Relaxed structures from a DFT study of Co on Y's site in Y3Al5O12 (Ia-3d)

They can include metastable forms and reference structures, such as a clean host or a free molecule. Learned potentials proposed many of the starting structures, and made any amorphous part.

A periodic cell (Al20CoO48Y11, net moment 4 μB), relaxed in HSE06 with forces of up to 0.11 eV/Å left:
80
Lattice="6.0052 6.0052 -6.0052 6.0052 6.0052 6.0052 6.0052 -6.0052 -6.0052" pbc="T T T"
O 11.807 0.621 -10.188
Al 10.615 0.012 -9.044
Al 9.028 2.979 -9.015
O 13.227 2.333 -8.573
O 9.425 1.187 -8.428
Al 11.995 2.998 -7.483
O 8.428 3.329 -7.242
O 7.788 -0.378 -6.622
O 6.605 -4.203 -6.401
O 12.614 4.214 -6.363
O 11.392 1.795 -6.346
Al 9.001 -1.517 -6.016
Al 12.015 0.016 -5.993
Y 9.005 1.486 -6.011
Al 9.021 4.488 -6.041
Y 15.035 4.513 -5.995
Al 6.059 5.986 -5.986
O 6.591 1.77 -5.678
O 7.814 5.623 -5.558
O 10.234 -0.386 -5.445
O 13.803 6.365 -5.397
O 8.389 -2.642 -4.79
O 14.415 2.656 -4.79
O 9.599 3.369 -4.801
Y 6.03 -3.044 -4.508
Al 5.99 2.973 -4.524
Y 11.992 3.024 -4.497
O 6.369 -0.606 -4.225
O 12.375 0.607 -4.211
O 11.595 5.406 -4.205
O 8.67 1.177 -3.627
O 15.44 4.805 -3.596
O 9.237 7.198 -3.571
O 4.774 2.373 -3.381
O 7.196 3.455 -3.382
O 13.23 8.391 -3.38
Y 4.508 -0.004 -3.001
Al 7.509 -0.007 -3.018
Y 10.508 -0.013 -3.001
Al 3.016 3.004 -3.001
Al 8.942 3.009 -3.037
Al 10.426 6.014 -3.015
Y 13.521 6 -3.003
Al 9.001 9 -2.994
Co 7.55 6.242 -2.652
O 4.817 -2.411 -2.648
O 10.762 2.479 -2.641
O 13.229 3.619 -2.644
O 8.634 -1.227 -2.401
O 2.631 1.208 -2.405
O 9.129 4.929 -2.42
O 6.389 0.605 -1.796
O 5.836 5.499 -1.844
O 11.6 6.581 -1.814
Y 6.035 2.991 -1.536
Al 12.004 3.021 -1.51
Y 12.018 9.008 -1.514
O 8.421 2.642 -1.208
O 3.627 3.372 -1.219
O 9.629 8.654 -1.211
O 4.241 -0.38 -0.629
O 10.24 0.367 -0.583
O 7.796 6.435 -0.609
O 11.374 4.216 -0.375
Al 6.001 -0.001 -0.003
Y 2.97 1.463 0.002
Al 9.015 1.497 -0.002
Y 8.986 4.502 0.014
Al 11.995 5.995 -0.016
Al 9.038 7.538 0.014
O 5.397 1.781 0.367
O 6.613 4.222 0.356
O 11.406 10.209 0.359
O 10.206 6.364 0.602
O 9.625 2.627 1.21
Al 6.012 2.994 1.487
O 8.644 4.782 2.394
O 4.783 3.577 2.617
Al 7.507 5.995 3.007
O 6.347 5.377 4.185

A periodic cell (Al20CoO48Y11, charge -1, net moment 3 μB), relaxed in HSE06 with forces of up to 0.15 eV/Å left:
80
Lattice="6.0052 6.0052 -6.0052 6.0052 6.0052 6.0052 6.0052 -6.0052 -6.0052" pbc="T T T"
O 11.71 0.638 -10.223
Al 10.594 -0.001 -9.027
Al 9.022 2.989 -9.018
O 13.234 2.418 -8.6
O 9.405 1.192 -8.425
Al 12.006 3.01 -7.497
O 8.422 3.331 -7.235
O 7.797 -0.37 -6.62
O 6.612 -4.206 -6.397
O 11.394 1.8 -6.365
O 12.614 4.216 -6.356
Al 9.006 -1.514 -6.016
Y 9.013 1.492 -6.005
Al 9.014 4.493 -6.036
Y 15.033 4.509 -6
Al 6.04 5.995 -5.982
O 6.596 1.778 -5.675
O 7.799 5.625 -5.561
O 10.229 -0.379 -5.431
O 13.806 6.364 -5.396
O 8.388 -2.631 -4.796
O 14.413 2.657 -4.793
O 9.613 3.373 -4.806
Y 6.022 -3.054 -4.5
Al 6.001 2.978 -4.516
Y 11.995 3.013 -4.496
O 6.372 -0.591 -4.219
O 12.365 0.611 -4.212
O 11.613 5.406 -4.211
O 8.674 1.184 -3.629
O 15.413 4.799 -3.599
O 9.306 7.209 -3.613
O 4.778 2.383 -3.379
O 7.215 3.463 -3.384
O 13.224 8.392 -3.375
Y 4.503 0.001 -3.003
Al 7.516 0 -3.012
Y 10.511 -0.007 -3.007
Al 3.011 3.002 -3.001
Al 8.973 3.032 -3.016
Al 10.433 5.996 -3.007
Y 13.512 6 -3.007
Al 8.997 8.987 -3.002
Co 7.533 6.229 -2.726
O 4.804 -2.402 -2.645
O 10.784 2.434 -2.639
O 13.223 3.616 -2.643
O 8.65 -1.214 -2.397
O 2.629 1.208 -2.412
O 9.278 4.826 -2.368
O 6.384 0.593 -1.797
O 5.733 5.415 -1.811
O 11.618 6.59 -1.809
Y 6.027 3.035 -1.536
Al 12.006 3.015 -1.505
Y 12.007 9.009 -1.514
O 8.403 2.624 -1.206
O 3.606 3.36 -1.216
O 9.628 8.645 -1.207
O 4.235 -0.377 -0.622
O 10.228 0.364 -0.595
O 7.788 6.413 -0.566
O 11.406 4.212 -0.358
Al 6 0.004 -0.003
Y 2.98 1.47 0.032
Al 9.015 1.499 0.004
Y 8.997 4.513 -0.035
Al 6.016 6.011 -0.015
Al 12 5.996 -0.012
Al 9.018 7.521 0.011
O 5.41 1.788 0.353
O 6.623 4.215 0.368
O 11.403 10.207 0.365
O 10.216 6.369 0.602
O 9.609 2.643 1.206
Al 6.009 2.993 1.488
O 8.643 4.789 2.407
O 4.787 3.582 2.62
Al 7.499 5.999 3.002
O 6.343 5.377 4.184

A periodic cell (Al20CoO48Y11, charge -2, net moment 2 μB), relaxed in HSE06 with forces of up to 0.12 eV/Å left:
80
Lattice="6.0052 6.0052 -6.0052 6.0052 6.0052 6.0052 6.0052 -6.0052 -6.0052" pbc="T T T"
O 11.549 0.677 -10.327
Al 10.615 0.005 -9.025
O 13.221 2.511 -8.623
O 9.402 1.201 -8.427
Al 12 3.022 -7.5
O 8.41 3.332 -7.236
O 7.802 -0.371 -6.627
O 6.62 -4.207 -6.413
O 11.387 1.806 -6.369
O 12.611 4.219 -6.351
Al 9.008 -1.515 -6.022
Y 9.017 1.489 -6.018
Al 9.003 4.492 -6.036
Y 15.031 4.515 -6.002
Al 6.026 6.001 -5.983
O 6.597 1.774 -5.688
O 7.787 5.626 -5.584
O 10.22 -0.381 -5.418
O 13.812 6.365 -5.39
O 8.392 -2.628 -4.805
O 14.419 2.67 -4.787
O 9.617 3.365 -4.817
Y 6.013 -3.088 -4.495
Al 5.998 2.966 -4.524
Y 11.994 3.008 -4.5
O 6.373 -0.581 -4.222
O 12.346 0.619 -4.198
O 11.623 5.414 -4.215
O 8.677 1.176 -3.639
O 15.412 4.799 -3.585
O 9.395 7.255 -3.643
O 4.771 2.384 -3.385
O 7.222 3.393 -3.397
O 13.215 8.387 -3.375
Y 4.5 -0.001 -3.006
Al 7.518 -0.003 -3.014
Y 10.508 -0.005 -3.003
Al 3.009 3.008 -2.998
Al 8.979 3.018 -3.019
Al 10.433 5.992 -3.006
Y 13.522 6.001 -3.009
Al 8.991 8.987 -3.007
O 4.782 -2.399 -2.641
O 10.797 2.399 -2.642
O 13.215 3.623 -2.646
Co 7.728 6.271 -2.563
O 8.655 -1.21 -2.396
O 2.625 1.211 -2.425
O 9.4 4.728 -2.362
O 6.381 0.573 -1.797
O 5.655 5.38 -1.76
O 11.626 6.581 -1.808
Al 12.003 3.015 -1.509
Y 6.036 3.073 -1.548
Y 12.002 9.006 -1.519
O 8.394 2.611 -1.209
O 3.591 3.346 -1.215
O 9.626 8.651 -1.202
O 4.232 -0.382 -0.617
O 10.209 0.365 -0.641
O 7.776 6.413 -0.429
O 11.42 4.205 -0.349
Y 8.987 4.524 -0.07
Al 6.001 0.007 -0.004
Y 2.977 1.462 0.047
Al 9.017 1.501 0.004
Al 6.005 6.004 -0.016
Al 12.006 5.989 -0.013
Al 9.025 7.527 0.023
O 5.419 1.79 0.335
O 6.617 4.207 0.379
O 11.395 10.2 0.361
O 10.232 6.373 0.596
O 9.58 2.67 1.195
Al 6.001 2.985 1.486
O 8.634 4.793 2.416
O 4.791 3.599 2.619
Al 9.01 2.996 2.985
Al 7.492 6.002 3
O 6.342 5.37 4.185

A periodic cell (Al20CoO48Y11, charge -4), relaxed in HSE06 with forces of up to 0.13 eV/Å left:
80
Lattice="6.0052 6.0052 -6.0052 6.0052 6.0052 6.0052 6.0052 -6.0052 -6.0052" pbc="T T T"
O 11.479 0.769 -10.402
Al 10.638 -0.049 -9.092
O 13.231 2.612 -8.643
O 9.392 1.217 -8.493
O 11.51 -0.314 -7.621
Al 12.02 3.037 -7.496
O 8.431 3.335 -7.211
O 7.835 -0.319 -6.614
O 6.658 -4.186 -6.416
O 12.64 4.252 -6.352
O 11.403 1.89 -6.304
Al 6.031 -5.976 -5.999
Al 9.046 -1.478 -6.024
Al 6.005 0.029 -6.002
Al 12.049 0.061 -5.975
Y 9.051 1.519 -5.989
Al 9.03 4.504 -6.018
Y 15.033 4.532 -6.024
O 6.536 1.834 -5.652
O 7.801 5.641 -5.608
O 13.836 6.402 -5.396
O 10.228 -0.354 -5.349
O 8.417 -2.593 -4.816
O 14.432 2.685 -4.785
O 9.74 3.4 -4.828
Y 6.021 -3.057 -4.485
Y 12.037 3.054 -4.494
Al 5.964 3.151 -4.454
O 6.4 -0.552 -4.217
O 12.371 0.65 -4.173
O 11.661 5.439 -4.213
O 9.474 7.308 -3.677
O 8.744 1.153 -3.647
O 7.47 3.313 -3.609
O 15.355 4.802 -3.631
O 4.762 2.301 -3.423
O 13.215 8.415 -3.365
Y 4.517 0.011 -3.027
Al 7.553 0.01 -3.014
Y 10.533 -0.028 -3.008
Al 3.038 3.019 -3
Al 9.113 3.007 -3.007
Al 10.441 6.028 -3.017
Y 13.543 6.038 -3.003
Al 8.991 8.969 -3.006
Co 6.746 4.839 -2.772
O 4.784 -2.388 -2.629
O 10.865 2.388 -2.635
O 13.247 3.649 -2.631
O 8.681 -1.195 -2.38
O 2.639 1.232 -2.416
O 9.527 4.711 -2.354
O 6.41 0.564 -1.796
O 11.643 6.61 -1.804
Y 6.058 2.998 -1.571
Al 12.044 3.044 -1.498
Y 12.01 8.999 -1.49
O 8.458 2.568 -1.249
O 3.605 3.375 -1.22
O 9.621 8.635 -1.199
O 10.223 0.386 -0.67
O 4.25 -0.363 -0.612
O 7.792 6.437 -0.38
O 11.488 4.23 -0.341
Y 8.9 4.543 -0.171
Al 6.022 0.03 0.003
Al 9.06 1.521 0.011
Al 9.04 7.525 0.045
Y 3.006 1.485 0.079
O 11.351 10.246 0.279
O 5.42 1.781 0.382
O 6.602 4.226 0.411
O 10.232 6.343 0.588
O 9.565 2.736 1.175
Al 5.994 3.002 1.499
O 8.642 4.81 2.459
O 4.802 3.625 2.647
Al 9.019 3.006 2.977
Al 7.512 6.024 3.016
O 6.367 5.393 4.188

A periodic cell (Al20CoO48Y11, charge -4), relaxed in HSE06 with forces of up to 0.11 eV/Å left:
80
Lattice="6.0052 6.0052 -6.0052 6.0052 6.0052 6.0052 6.0052 -6.0052 -6.0052" pbc="T T T"
O 11.487 0.76 -10.399
Al 10.627 -0.034 -9.089
O 13.227 2.604 -8.643
O 9.381 1.222 -8.491
O 11.524 -0.283 -7.635
Al 12.017 3.035 -7.496
O 8.43 3.339 -7.209
O 7.833 -0.32 -6.613
O 6.656 -4.188 -6.416
O 12.641 4.249 -6.352
O 11.396 1.897 -6.298
Al 6.032 -5.977 -6.004
Al 9.044 -1.479 -6.023
Al 12.046 0.066 -5.975
Y 9.049 1.521 -5.992
Al 9.031 4.506 -6.016
Y 15.032 4.529 -6.023
O 6.541 1.827 -5.656
O 7.8 5.641 -5.6
O 10.224 -0.352 -5.354
O 13.837 6.398 -5.393
O 8.417 -2.596 -4.816
O 14.435 2.686 -4.781
O 9.737 3.398 -4.829
Y 6.018 -3.052 -4.484
Al 5.97 3.139 -4.458
Y 12.037 3.054 -4.494
O 6.4 -0.554 -4.218
O 12.367 0.651 -4.169
O 11.664 5.437 -4.213
O 8.739 1.152 -3.653
O 9.466 7.302 -3.676
O 7.467 3.328 -3.605
O 15.359 4.805 -3.627
O 4.766 2.303 -3.428
O 13.212 8.416 -3.36
Y 4.515 0.012 -3.029
Al 7.553 0.006 -3.015
Y 10.53 -0.03 -3.009
Al 3.042 3.02 -2.998
Al 9.114 3.004 -3.008
Al 10.444 6.027 -3.019
Y 13.54 6.036 -3
Al 8.987 8.964 -3.003
Co 6.806 4.92 -2.796
O 4.783 -2.389 -2.629
O 10.867 2.383 -2.639
O 13.249 3.647 -2.63
O 8.68 -1.198 -2.38
O 2.639 1.234 -2.412
O 9.534 4.707 -2.366
O 6.415 0.565 -1.794
O 11.643 6.611 -1.806
Y 6.075 2.983 -1.557
Al 12.043 3.041 -1.5
Y 12.011 8.996 -1.487
O 8.466 2.543 -1.255
O 3.611 3.376 -1.218
O 9.621 8.635 -1.195
O 10.226 0.376 -0.672
O 4.251 -0.362 -0.611
O 7.783 6.448 -0.377
O 11.487 4.225 -0.341
Y 8.871 4.538 -0.192
Al 6.024 0.023 0.004
Al 9.068 1.512 0.013
Al 12.005 6.03 0.002
Al 9.039 7.523 0.048
Y 3.006 1.485 0.075
O 11.357 10.243 0.286
O 5.426 1.78 0.382
O 6.581 4.228 0.423
O 10.229 6.34 0.587
O 9.562 2.733 1.174
Al 5.988 3.001 1.509
O 8.64 4.812 2.457
O 4.797 3.622 2.655
Al 9.017 3.01 2.977
Al 7.512 6.026 3.016
O 6.365 5.392 4.187

A periodic cell (Al20CoO48Y11, charge -3, net moment 1 μB), relaxed in HSE06:
80
Lattice="6.0052 6.0052 -6.0052 6.0052 6.0052 6.0052 6.0052 -6.0052 -6.0052" pbc="T T T"
O 11.526 0.599 -10.315
Al 9 -3.003 -8.994
Al 10.584 -0.025 -8.993
O 13.283 2.567 -8.555
O 9.4 1.203 -8.427
Al 12.012 3.04 -7.493
O 8.426 3.333 -7.24
O 7.821 -0.347 -6.629
O 6.569 -4.233 -6.487
O 11.403 1.816 -6.373
O 12.595 4.24 -6.332
Al 9.046 -1.476 -6.029
Al 6.015 -0.01 -6
Y 9.024 1.502 -6.01
Al 9.008 4.493 -6.039
Y 15.022 4.516 -5.997
O 6.614 1.792 -5.671
O 7.737 5.556 -5.567
O 10.235 -0.339 -5.392
O 13.807 6.371 -5.382
O 8.447 -2.517 -4.771
O 14.407 2.673 -4.791
O 9.617 3.375 -4.814
Y 6.114 -3.11 -4.501
Al 6.002 2.986 -4.513
Y 11.996 3.01 -4.5
O 6.386 -0.551 -4.212
O 12.351 0.634 -4.195
O 11.621 5.427 -4.202
Co 7.508 6.71 -3.705
O 8.669 1.196 -3.633
O 15.381 4.793 -3.585
O 9.494 7.315 -3.599
O 4.769 2.4 -3.381
O 7.216 3.422 -3.375
O 13.218 8.389 -3.365
Al 3.028 -3.01 -3.026
Al 9.021 -2.983 -2.993
Y 4.503 -0.001 -2.998
Al 7.522 0.014 -3
Y 10.51 0.016 -3.015
Al 8.978 3.047 -3.003
Al 10.437 5.994 -2.974
Y 13.512 6.012 -3.004
O 10.786 2.393 -2.66
O 13.199 3.631 -2.652
O 4.798 -2.399 -2.635
O 8.67 -1.174 -2.36
O 2.622 1.214 -2.447
O 9.469 4.711 -2.325
O 6.373 0.579 -1.786
O 11.643 6.592 -1.786
O 5.546 5.332 -1.704
Al 11.975 3.031 -1.523
Y 6.009 3.082 -1.528
Y 12.005 9.003 -1.51
O 8.391 2.613 -1.204
O 3.563 3.351 -1.212
O 9.646 8.657 -1.184
O 4.213 -0.365 -0.601
O 10.201 0.367 -0.632
O 7.799 6.383 -0.416
O 11.451 4.218 -0.344
Y 9.006 4.535 -0.074
Al 5.982 0.027 0.011
Al 12 -0.006 -0.017
Al 9.009 1.506 0.01
Al 6.037 6.01 -0.04
Al 9.013 7.52 0.021
Y 2.897 1.5 0.111
O 5.438 1.806 0.347
O 6.624 4.211 0.393
O 11.374 10.194 0.355
O 10.246 6.389 0.607
O 9.577 2.659 1.2
Al 6.007 2.996 1.5
O 8.64 4.792 2.427
O 4.815 3.639 2.639
Al 7.494 6.006 2.993
O 6.345 5.366 4.179

A periodic cell (Al20CoO48Y11, charge +2), relaxed in HSE06 with forces of up to 0.10 eV/Å left:
80
Lattice="6.0052 6.0052 -6.0052 6.0052 6.0052 6.0052 6.0052 -6.0052 -6.0052" pbc="T T T"
O 11.973 0.701 -10
Al 10.6 0.032 -9.029
O 13.216 2.391 -8.513
O 9.421 1.197 -8.432
Al 11.91 3.04 -7.442
O 8.432 3.326 -7.239
O 7.784 -0.384 -6.622
O 6.61 -4.218 -6.373
O 11.381 1.773 -6.365
O 12.601 4.218 -6.348
Al 8.997 -1.524 -6.008
Al 11.996 0.011 -5.983
Y 8.993 1.489 -6.033
Al 9.038 4.473 -6.028
Y 15.029 4.527 -5.975
Al 11.983 5.997 -5.983
O 6.564 1.758 -5.708
O 7.808 5.6 -5.583
O 10.224 -0.379 -5.431
O 13.791 6.361 -5.385
O 8.403 -2.667 -4.773
O 14.441 2.653 -4.797
O 9.653 3.345 -4.802
Al 5.906 2.923 -4.591
Y 6.022 -2.959 -4.533
Y 12.024 3.008 -4.502
O 12.402 0.597 -4.254
O 6.356 -0.6 -4.232
O 11.553 5.424 -4.199
O 8.596 1.24 -3.615
O 15.468 4.815 -3.603
O 7.287 3.289 -3.48
O 4.798 2.38 -3.361
O 9.044 7.139 -3.403
O 13.232 8.401 -3.39
Al 9.034 -2.957 -2.986
Y 4.486 -0.018 -3.005
Al 7.474 0.003 -3.007
Y 10.516 -0.003 -3.018
Al 3.019 3.015 -2.999
Al 9.104 2.997 -2.991
Al 10.374 5.951 -2.973
Y 13.493 6.004 -3.01
O 4.813 -2.386 -2.661
O 13.238 3.621 -2.653
O 10.824 2.367 -2.639
Co 7.37 6.525 -2.613
O 8.631 -1.198 -2.418
O 2.624 1.215 -2.401
O 9.241 4.747 -2.372
O 5.897 5.519 -1.878
O 6.362 0.608 -1.783
O 11.573 6.59 -1.825
Y 6.029 2.899 -1.483
Al 12.034 2.998 -1.511
Y 12.031 9.007 -1.541
O 8.414 2.593 -1.209
O 3.643 3.38 -1.221
O 9.65 8.706 -1.215
O 7.801 6.499 -0.749
O 4.232 -0.378 -0.631
O 10.272 0.362 -0.509
O 11.392 4.202 -0.391
Al 0.091 -0.037 -0.063
Y 2.942 1.452 -0.043
Al 9.017 1.488 0.025
Y 8.995 4.483 -0.033
Al 11.982 5.987 -0.044
Al 9.058 7.56 -0.022
O 6.61 4.228 0.321
O 5.37 1.784 0.381
O 11.433 10.241 0.381
O 10.181 6.357 0.581
O 9.65 2.63 1.21
Al 6.019 3.004 1.478
O 8.64 4.78 2.381
O 4.779 3.562 2.603
Al 9.018 2.991 2.986
Al 7.516 5.996 2.981
O 6.331 5.382 4.144

A periodic cell (Al20CoO48Y11, charge +1, net moment 1 μB), relaxed in HSE06 with forces of up to 0.17 eV/Å left:
80
Lattice="6.0052 6.0052 -6.0052 6.0052 6.0052 6.0052 6.0052 -6.0052 -6.0052" pbc="T T T"
O 11.826 0.645 -10.183
Al 10.619 0.025 -9.037
Al 9.03 2.978 -9.013
O 13.218 2.294 -8.526
O 9.433 1.189 -8.423
Al 11.959 3.004 -7.456
O 8.436 3.323 -7.241
O 7.787 -0.386 -6.616
O 6.597 -4.195 -6.4
O 12.606 4.214 -6.355
O 11.374 1.794 -6.33
Al 9.001 -1.525 -6.012
Al 11.997 0.026 -5.975
Y 8.992 1.487 -6.002
Al 9.022 4.487 -6.04
Y 15.038 4.522 -5.979
Al 6.073 5.977 -6.016
Al 11.995 6.003 -6.001
O 6.583 1.766 -5.686
O 7.815 5.635 -5.601
O 10.24 -0.392 -5.46
O 13.797 6.361 -5.386
O 8.4 -2.663 -4.774
O 14.423 2.664 -4.786
O 9.587 3.377 -4.786
Y 6.032 -2.998 -4.526
Al 5.986 2.963 -4.525
Y 11.987 3.035 -4.489
O 6.369 -0.611 -4.227
O 12.392 0.605 -4.224
O 11.565 5.407 -4.193
O 8.681 1.157 -3.631
O 15.463 4.812 -3.59
O 9.146 7.164 -3.464
O 4.768 2.364 -3.383
O 7.194 3.391 -3.378
O 13.235 8.396 -3.387
Al 9.024 -2.974 -2.982
Y 4.506 -0.003 -3
Al 7.504 -0.006 -3.017
Y 10.513 -0.013 -3.004
Al 3.023 3.01 -3.001
Al 8.925 2.976 -3.039
Al 10.414 5.984 -2.979
Y 13.519 6.004 -3.001
O 4.83 -2.41 -2.656
O 10.754 2.487 -2.639
O 13.231 3.626 -2.647
Co 7.592 6.397 -2.569
O 8.624 -1.234 -2.4
O 2.627 1.211 -2.396
O 9.076 4.955 -2.355
O 5.924 5.569 -1.871
O 6.39 0.606 -1.791
O 11.594 6.58 -1.811
Y 6.055 2.952 -1.542
Al 12.002 3.026 -1.515
Y 12.033 9.013 -1.515
O 8.425 2.629 -1.201
O 3.639 3.383 -1.226
O 9.644 8.675 -1.21
O 4.242 -0.383 -0.636
O 10.249 0.365 -0.565
O 7.806 6.494 -0.64
O 11.369 4.22 -0.379
Y 2.956 1.462 -0.052
Al 9.016 1.49 0.009
Y 8.985 4.488 0.026
Al 11.997 5.997 -0.019
Al 9.083 7.568 0.027
O 6.612 4.236 0.337
O 5.379 1.775 0.379
O 11.419 10.217 0.367
O 10.198 6.356 0.607
O 9.641 2.621 1.214
Al 6.016 2.997 1.478
O 8.649 4.779 2.393
O 4.779 3.561 2.611
Al 7.515 5.992 3.004
O 6.341 5.373 4.166

A periodic cell (Al20CoO48Y11, charge +1, net moment 3 μB), relaxed in HSE06 with forces of up to 0.17 eV/Å left:
80
Lattice="6.0052 6.0052 -6.0052 6.0052 6.0052 6.0052 6.0052 -6.0052 -6.0052" pbc="T T T"
O 11.862 0.633 -10.057
Al 10.554 -0.01 -9.003
Al 9.015 2.984 -9.006
Al 15.011 3.02 -8.982
O 13.204 2.46 -8.574
O 9.399 1.192 -8.419
Al 11.948 3.059 -7.468
O 8.423 3.331 -7.236
O 7.78 -0.39 -6.612
O 6.586 -4.202 -6.368
O 11.396 1.795 -6.375
O 12.606 4.234 -6.347
Al 9 -1.528 -6.01
Al 11.995 0.004 -6.017
Y 8.994 1.482 -6.024
Al 9.022 4.485 -6.032
Y 15.034 4.513 -5.986
O 6.597 1.779 -5.654
O 7.805 5.632 -5.595
O 10.223 -0.389 -5.423
O 13.802 6.371 -5.398
O 8.412 -2.675 -4.778
O 14.416 2.631 -4.81
O 9.614 3.349 -4.804
Y 6.013 -2.965 -4.518
Al 6.039 3.008 -4.502
Y 12.007 3.008 -4.512
O 12.398 0.6 -4.26
O 6.36 -0.619 -4.23
O 11.607 5.438 -4.212
O 8.662 1.154 -3.64
O 15.42 4.798 -3.62
O 4.805 2.4 -3.379
O 7.266 3.512 -3.355
O 9.112 7.084 -3.441
O 13.233 8.399 -3.385
Y 4.498 0.016 -3.001
Al 7.502 -0.017 -3.014
Y 10.517 -0.04 -3.041
Al 8.971 2.901 -3.044
Al 3.017 3.001 -3.014
Y 13.526 6.003 -3.015
Al 10.486 6.061 -3.018
O 4.788 -2.382 -2.65
O 10.785 2.394 -2.652
O 13.218 3.607 -2.657
Co 7.286 6.519 -2.72
O 8.649 -1.213 -2.4
O 2.627 1.212 -2.407
O 9.516 4.676 -2.331
O 6.381 0.609 -1.806
O 5.728 5.454 -1.804
O 11.626 6.631 -1.809
Y 6.043 3.009 -1.527
Al 12.004 2.997 -1.519
Y 12.035 9.011 -1.506
O 8.43 2.618 -1.2
O 3.609 3.37 -1.229
O 9.631 8.669 -1.213
O 7.804 6.408 -0.756
O 4.24 -0.381 -0.628
O 10.264 0.358 -0.533
O 11.363 4.222 -0.412
Al 0.067 -0.033 -0.045
Al 6.002 0.013 -0.008
Y 2.965 1.46 -0.037
Al 9.028 1.488 0.012
Al 11.991 6.012 -0.017
Al 9.023 7.521 -0.03
Y 8.957 4.479 0.069
O 5.376 1.785 0.371
O 6.622 4.224 0.363
O 11.439 10.228 0.374
O 10.184 6.351 0.589
O 9.646 2.622 1.222
Al 6.012 2.99 1.486
O 8.643 4.784 2.386
O 4.774 3.537 2.62
Al 7.509 6.001 2.981
O 6.341 5.386 4.151

A periodic cell (Al20CoO48Y11, charge +4), relaxed in DD-RSH-CAM with forces of up to 0.12 eV/Å left:
80
Lattice="6.0052 6.0052 -6.0052 6.0052 6.0052 6.0052 6.0052 -6.0052 -6.0052" pbc="T T T"
O 11.857 0.622 -10.187
Al 10.573 0.015 -9.069
Al 9.005 -2.976 -8.979
Al 9.012 2.968 -9.008
Al 14.988 3.018 -8.976
O 13.145 2.389 -8.526
O 9.401 1.191 -8.447
Al 11.921 3.019 -7.454
O 8.46 3.335 -7.179
O 7.759 -0.399 -6.604
O 11.439 1.744 -6.367
O 6.651 -4.275 -6.334
O 12.543 4.207 -6.324
Y 9.016 1.407 -6.087
Al 8.974 -1.529 -5.996
Al 9.232 4.307 -5.952
Y 14.913 4.532 -6.045
Al 11.98 6.002 -5.974
O 6.511 1.777 -5.706
O 10.23 -0.412 -5.458
O 13.745 6.407 -5.432
O 8.088 5.22 -4.872
O 8.388 -2.655 -4.77
O 14.493 2.628 -4.825
Al 5.515 2.803 -4.787
O 9.73 3.127 -4.776
Y 6.006 -2.976 -4.488
Y 12.11 2.888 -4.499
O 12.427 0.527 -4.26
O 6.327 -0.603 -4.214
O 11.569 5.465 -4.227
O 8.622 1.163 -3.571
O 15.418 4.799 -3.598
O 7.968 4.87 -3.529
O 9.069 7.189 -3.455
O 13.218 8.416 -3.361
O 4.86 2.45 -3.288
Y 10.518 -0.124 -3.078
Al 10.423 6.116 -3.089
Y 4.479 -0.051 -2.962
Al 7.458 -0.03 -2.994
Al 9.285 2.72 -2.993
Y 13.49 5.988 -3.01
O 9.208 4.665 -2.884
Co 7.298 6.557 -2.687
O 4.768 -2.401 -2.632
O 10.934 2.298 -2.598
O 13.252 3.593 -2.64
O 8.602 -1.237 -2.414
O 2.652 1.224 -2.401
O 5.828 5.569 -1.896
O 6.34 0.596 -1.768
O 11.533 6.531 -1.814
Y 12.08 9.067 -1.555
Al 12.092 2.976 -1.469
Y 5.975 2.924 -1.423
O 8.425 2.705 -1.33
O 3.609 3.347 -1.182
O 9.651 8.699 -1.213
O 7.907 6.377 -0.855
O 4.148 -0.368 -0.56
O 10.143 0.397 -0.588
O 11.366 4.171 -0.392
Al 9.024 7.518 -0.093
Al 11.809 0.072 -0.022
Y 2.978 1.514 0.006
Al 8.936 1.538 -0.032
Al 5.993 5.993 -0.043
Al 11.964 5.959 -0.039
Y 8.951 4.517 0.141
O 6.609 4.205 0.327
O 5.352 1.812 0.387
O 11.384 10.275 0.365
O 10.186 6.399 0.621
O 9.566 2.632 1.19
Al 6.014 3.009 1.503
O 8.62 4.777 2.422
O 4.789 3.579 2.626
Al 7.519 6.016 3.03
O 6.383 5.443 4.276
